DFT results

| Formula | Symmetry | Case | Theory | Computed band gap E<sub>g</sub> [eV] | experiment |
|---|---|---|---|---|---|
| (100) Al<sub>2</sub>LaSc<sub>2</sub> surface | P4/mbm, No. 127 | 12.8 Å thick layer | PBEsol | 0.00 | - |
| Mg2InBi | Pmmn | - | PBEsol+D3(BJ) | 0.00 | - |
| SrLaCo | Cmcm | (001) surface, 3.9 Å film | PBEsol | 0.00 | - |
| (100) As<sub>3</sub>BGa<sub>2</sub> surface | I-4m2, No. 119 | 9.4 Å thick layer | HSE06 | 0.55 | - |
| (100) CrRu<sub>2</sub> surface | C2/m, No. 12 | 9.3 Å thick layer | HSEsol | 0.00 | - |
| C<sub>2</sub>MoNb | P-62m, No. 189 | - | HSE06 | 0.00 | - |
| CuSb<sub>2</sub>Yb | P4/nmm, No. 129 | - | PBEsol | 0.00 | - |
| Co<sub>2</sub>Ni<sub>2</sub>Ru | C2/m, No. 12 | - | HISS | 0.00 | - |
| TiNi2Al5 | I4/mmm | - | HSE12s | 0.00 | - |
| HfNb<sub>2</sub>Si<sub>2</sub> | - | thin film exposing the (100) face, with a thickness of about 10 Å, orientation given in the ordered crystal's own axes | HSE06 | 0.00 | - |
| (010) Cu<sub>2</sub>HgS<sub>3</sub>SeSi surface | Cm, No. 8 | 11.6 Å thick layer | HSE06 | 1.87 | - |
| Sc4TiN4 | I4/m | - | HSE06 | 0.00 | - |
| Rb4KF5 | I4/m | - | HSE06 | 7.59 | - |
| La4Bi2AsTe | P2/m | - | optB88-vdW | 0.00 | - |
| Co<sub>2</sub>FeGe | Pm-3m, No. 221 | - | r²SCAN | 0.00 | - |
| ordered W<sub>0.5</sub>Mo<sub>0.5</sub>S<sub>1.5</sub>Te<sub>0.5</sub> | Cm, No. 8 | atomically thin sheet, 1 monolayer | r²SCAN | 1.50 | - |
| (10-10) BrTl surface | P6<sub>3</sub>/mmc, No. 194 | 11.6 Å thick layer | sX-LDA | 2.83 | bulk BrTl (CsCl type, Pm-3m): band gap = 2.68 eV (indirect) |
| B<sub>2</sub>Fe<sub>5</sub> | Cmmm, No. 65 | - | AM05 | 0.00 | - |
| (001) MgO<sub>3</sub>Ti surface | P-1, No. 2 | 10.1 Å thick layer | PBEsol+U | 3.80 | bulk MgO3Ti (geikielite, R-3): band gap = 3.7 eV |
| (110) ordered Hf<sub>0.75</sub>Zr<sub>0.25</sub>C surface | P4/mmm, No. 123 | 6.9 Å thick layer | HSE06 | 0.00 | - |
| (100) CuGeSr surface | I4<sub>1</sub>md, No. 109 | 8.6 Å thick layer | PBEsol | 0.00 | - |
| (100) Mo<sub>2</sub>Nb<sub>6</sub>Ta surface | C2/m, No. 12 | 14.6 Å thick layer | HSE06 | 0.00 | - |
| (11-20) AgBiSr surface | P6<sub>3</sub>mc, No. 186 | 4.9 Å thick layer | HISS | 0.70 | - |
| (10-10) AuGe<sub>2</sub>In<sub>3</sub>Yb<sub>3</sub> surface | P-62m, No. 189 | 18.9 Å thick layer | HSE06 | 0.00 | bulk AuGe2In3Yb3 (P-62m): band gap = 0 eV (metallic, no gap) |